Calculated properties

## AlGa3In4P8 [No. 115]
r2SCAN results
hole effective mass mh* harmonically averaged over directions: 0.226 m_e
median optical transition energy: 4.703 eV

## Fe5Nb4Sc [No. 123]
vdW-DF results
total magnetic moment per atom: 0.30 μB per atom

## Mn2Zr2CSn2 [No. 139], with the lattice vectors of Mn2Zr2CGe2
LDA results
density of electronic states g(E) within roughly 0.2 eV on either side of the Fermi level: 0.709 states/eV per atom
spin polarisation of the electronic states near the Fermi level: -14.87 %
largest single-site spin moment (m_max): 0.671 μ_B
magnetocrystalline anisotropy energy (positive for an easy axis): 0.006 meV/atom
magnetocrystalline anisotropy energy density (positive for an easy axis): 0.066 MJ/m³
mL (most magnetic element): 0.009 μ_B

## NiCs3O2 [No. 136]
PBEsol results
volume per atom: 26.4 Å3/atom

## C4N5Se3 [P-1], +1% biaxial strain in the (001) plane
r2SCAN+D3(BJ) results
a-axis length: 4.317 Å
unit cell dimension b: 8.667 Å
lattice constant c: 10.08 Å
volumetric mass density: 3.322 g/cm³
average nearest-neighbour interatomic distance: 1.476 Å
shortest bond length from C to its first coordination sphere: 1.317 Å

## WSeBr2I2 [No. 1]
M05-2X results
computed minimum direct band gap: 3.962 eV

## Bi5Ta3In [No. 191]
rMS-RPBEl results
remark: doubtful
density of electronic states g(E) within roughly 0.2 eV on either side of the Fermi level: 0.530 states/eV per atom

## delta-Al3Pd2, +1.12% shear, axes [0001] and [11-20]
r2SCAN results
average nearest-neighbour interatomic distance: 2.529 Å
shortest bond length from Pd to its first coordination sphere: 2.521 Å
maximum first-shell Pd–neighbour separation r_max: 2.931 Å

## AuZr4C2As [No. 187], with the lattice vectors of Ti4AuC2As
vdW-DF2 results
density of electronic states g(E) within roughly 0.2 eV on either side of the Fermi level: 0.481 states/eV per atom

## NaCl [No. 160], (11-20) plane strained biaxially by -1.5%
PBEsol+D3 results
computed band-gap energy: 4.88 eV
expt.: unstrained NaCl (NaCl structure, Fm-3m): band gap = 8.5 eV (approximate value)

## PbHgCu2S2Se2 [No. 42], with the lattice vectors of Cu2HgGeS2Se2
PBEsol results
computed band-gap energy: 0.00 eV

## IrCo8 [I4/mmm]
PBEsol results
a-axis length: 7.455 Å
lattice constant c: 3.511 Å
volumetric mass density: 11.29 g/cm³
average nearest-neighbour interatomic distance: 2.428 Å

## PtLi7 [Fm-3m]
rMS-RPBEl results
density of electronic states g(E) within roughly 0.2 eV on either side of the Fermi level: 0.340 states/eV per atom

## Sn3Y [No. 63], pressure: 2 GPa
PBEsol results
θD^el: 261.0 K
expt.: Sn3Y (Pm-3m) at ambient pressure: Debye temperature = 210 K (calorimetric)

## Ti2NbMoS8 [Pmm2], -2% uniaxial strain along [100]
r2SCAN+rVV10 results
maximum first-shell S–neighbour separation r_max: 2.485 Å
mean strain normal to the load axis: 0.436 %

## NbMoS4 [No. 59]
r2SCAN+D3(BJ) results
E_form: -1.16 eV per atom

## SrV2O5 [Pmmn]
PBEsol results
isotropic shear modulus μ (Hill approximation): 43.86 GPa
Young's modulus (Voigt–Reuss–Hill average): 108.3 GPa
largest single-site spin moment (m_max): 0.680 μ_B
Voigt-Reuss-Hill Poisson ratio ν_VRH: 0.234
isotropic aggregate VP: 5.423 km s⁻¹
transverse wave speed cT in a polycrystalline solid: 3.194 km s⁻¹

## Ir2FeV [No. 47]
PBEsol results
Voigt-Reuss-Hill Poisson ratio ν_VRH: 0.272
isotropic aggregate VP: 5.419 km s⁻¹
transverse wave speed cT in a polycrystalline solid: 3.031 km s⁻¹
θD^el: 427.2 K

## NdCuO3 [Pm-3m]
SevenNet-0 (machine-learned potential) results
isotropic shear modulus μ (Hill approximation): 82.31 GPa
Young's modulus (Voigt–Reuss–Hill average): 215.7 GPa
C11: 313.8 GPa
C12: 127.7 GPa
C44: 75.83 GPa
Voigt-Reuss-Hill Poisson ratio ν_VRH: 0.310

## Hf4SnC3 [P63/mmc]
r2SCAN results
E_form: -1.05 eV per atom

## ZnBeSeTe [No. 25], (010) plane strained biaxially by -2%
evGW@r2SCAN results
computed minimum direct band gap: 2.623 eV

## MgRbCsI4 [No. 107]
r2SCAN results
volume per atom: 45.4 Å3/atom

## V2NbP [No. 63]
r2SCAN results
computed band-gap energy: 0.00 eV

## Sc2InS [R-3m]
PBEsol results
θD^el: 371.4 K

## AlYB2O6 [No. 148]
SevenNet-0 (machine-learned potential) results
E_form: -2.95 eV per atom

## ordered ZnSe0.2Te0.8 [No. 119]
HSE06 results
C33: 70.96 GPa
C44: 33.03 GPa
Voigt-Reuss-Hill Poisson ratio ν_VRH: 0.285
isotropic aggregate VP: 3.901 km s⁻¹
transverse wave speed cT in a polycrystalline solid: 2.137 km s⁻¹
θD^el: 234.2 K

## HgAg2SiSe2Te2 [No. 6], uniaxial [001] strain of -3.6%
MACE-MPA-0 (machine-learned potential) results
volume per atom: 29.4 Å3/atom

## Ge2H12B2N2 [No. 14]
r2SCAN+rVV10 results
volumetric mass density: 2.030 g/cm³
average nearest-neighbour interatomic distance: 1.256 Å
a-axis length: 4.466 Å
unit cell dimension b: 7.628 Å
lattice constant c: 10.82 Å
angle β between the conventional lattice vectors a and c: 113.3 deg

## TaTiVGe3 [No. 44]
r2SCAN results
density of electronic states g(E) within roughly 0.2 eV on either side of the Fermi level: 0.743 states/eV per atom

## InC4O2F2 [No. 2]
HSE06 results
computed minimum direct band gap: 2.126 eV

## CdAu2GeSe4 [No. 38]
SCAN results
remark: doubtful: it includes the strain energy of another functional's geometry
E_form: -0.14 eV per atom

## VCoO4 [No. 65], (100) plane strained biaxially by +1%
r2SCAN results
a-axis length: 6.143 Å
unit cell dimension b: 6.309 Å
lattice constant c: 2.857 Å
volumetric mass density: 5.215 g/cm³
average nearest-neighbour interatomic distance: 1.875 Å
shortest bond length from O to its first coordination sphere: 1.862 Å